Calculated properties

According to DFT (r2SCAN), ZrSbH [P-6m2] has a volume of 16.4 Å³/atom.
At the r2SCAN+rVV10 level, zirconium nickel tin half-Heusler shows a volume of 18.9 Å³/atom. As measured, it has a volume of 18.91 Å³/atom (diffraction).
At the DFT (r2SCAN) level, intermetallic Sc3Ir4Al [Pmmm] shows a volume of 15.8 Å³/atom.
At the DFT (r2SCAN) level, Sr3GaN3 (strontium gallium nitride) [P63/m] shows a volume of 19.2 Å³/atom. As measured, it has a volume of 19.25 Å³/atom (235 K, diffraction).